MnVBi2 (P-3m1)
functional: r2SCAN
net spin moment: 1.53 Bohr magnetons per atom

FeNiO2 (C2/m), -0.75% uniaxial strain along [010]
functional: PBEsol
net spin moment: 0.00 Bohr magnetons per atom

Ni6WO12 (R-3)
functional: r2SCAN
net spin moment: 0.32 Bohr magnetons per atom

CsMnCl3 (R-3m)
functional: LDA
remark: not the ground state
net spin moment: 1.00 Bohr magnetons per atom

VMoSSe3 (P3m1)
functional: PBE
net spin moment: 0.16 Bohr magnetons per atom

Fe5B2Si (I4/mcm), -2.4% biaxial strain in the (001) plane
functional: LDA
net spin moment: 0.99 Bohr magnetons per atom
measured: unstrained Fe5B2Si (tetragonal Cr5B3 type, I4/mcm): saturation moment per atom 1.133 μB (ceramic, 5 K, SQUID magnetometry)

Ge2MoCrTe6, 2D sheet, +1% biaxial strain in its plane
functional: PBEsol
net spin moment: 0.58 Bohr magnetons per atom

HfNbTi2O8 (Cmm2), +2% uniaxial strain along [100], other dimensions held
functional: PBEsol
net spin moment: 0.07 Bohr magnetons per atom

FeBiI (Pmn2_1)
functional: r2SCAN
net spin moment: 0.65 Bohr magnetons per atom

MnNBr (Cmmm), at 6 GPa
functional: PBEsol
net spin moment: 0.88 Bohr magnetons per atom

TiTaAl4 (F222)
functional: r2SCAN
net spin moment: 0.17 Bohr magnetons per atom

NiCoPt2 (Cmmm), +2% biaxial strain in the (010) plane, other dimensions held
functional: vdW-DF-cx
net spin moment: 0.83 Bohr magnetons per atom